1. B2 TiRu, tungsten atom occupying a titanium lattice site, x_W = 12.5%: DFT (PBE) (remark: doubtful) D(E) averaged from about 0.4 eV below to about 0.4 eV above E_F 0.538 states/eV per atom
2. TiSi, film, in (010) orientation,, thickness of about 7 Å, with substitution of the outermost Si by Cu: HSE03 net spin moment 0.43 μB/atom
3. Li2CdMn3O8 in No. 166, beryllium atom occupying a lithium lattice site, 1 out of 4: DFT (PBE) total magnetization of the cell 17 Bohr magnetons, maximum atom-resolved spin moment 2.418 Bohr magnetons
4. ordered In0.5Ga0.5S in No. 186, ultrathin sheet, thickness of 3 layers: HSE06+D3(BJ) (remark: doubtful) EA 4.77 eV
5. Al2PbGeI2 in No. 156, ultrathin sheet, thickness of 2 layers: DFT-LDA (remark: doubtful) cleavage energy E_cl 0.24 J/m2
6. VCrAs2 in No. 26: rev-vdW-DF2 D(E) averaged from about 0.4 eV below to about 0.4 eV above E_F 0.847 states/eV per atom
7. monoclinic NiP2 in No. 15: HSE06 hybrid DFT (remark: doubtful: the k-points may have missed a band edge, or a crossing of bands) computed VBM–CBM gap 1.46 eV; vs measured: optical gap 0.73 eV (298 K)
8. 4H hexagonal Ag: DFT (PBEsol) cell volume per atom 16.7 A^3/atom; vs measured: volume 18.04 Å³/atom (diffraction)
9. ordered Al0.5Ga0.5Sb in No. 115: PBE+D3(BJ)-ATM cell volume per atom 29.0 A^3/atom
10. HfTi5C3N3 in No. 6, neutral antisite nitrogen on the carbon sublattice (site 2 of 3), 24-atom supercell: DFT (PBE) D(E) averaged from about 0.4 eV below to about 0.4 eV above E_F 0.340 states/eV per atom
11. AsGaSe2Te in Cm, sheet, 2 layers: PBEsol+D3(BJ) computed VBM–CBM gap 0.00 eV
12. HfZr2Ti3N6 in Cm, S substituting for N (next to 1 Hf, 3 Ti and 2 Zr), 16.7% S: r2SCAN+D3(BJ)-ATM D(E) averaged from about 0.4 eV below to about 0.4 eV above E_F 0.398 states/eV per atom
13. GaSe(11-20) in No. 194, 3.8 Å thick: PET-MAD-S 1.6 (machine-learned potential) surface energy 0.10 J/m2
14. NbP in I41md, (110) surface, 5.9 Å film: r2SCAN meta-GGA surface energy 2.26 J/m2
15. Pd3PtGe2Si2 in No. 8: DFT (PBEsol) D(E) averaged from about 0.4 eV below to about 0.4 eV above E_F 0.262 states/eV per atom
16. ordered Sn0.75Ge0.25O2 in No. 65, gallium atom occupying a tin lattice site (site 1 of 2), 1 out of 6: DFT (PBEsol) lattice constant a 6.581 Å, lattice parameter b 6.629 Å, c-axis length 6.210 Å, mean distance between the dopant and its 6 nearest neighbours 1.999 Å, relative change in volume per atom -1.702 %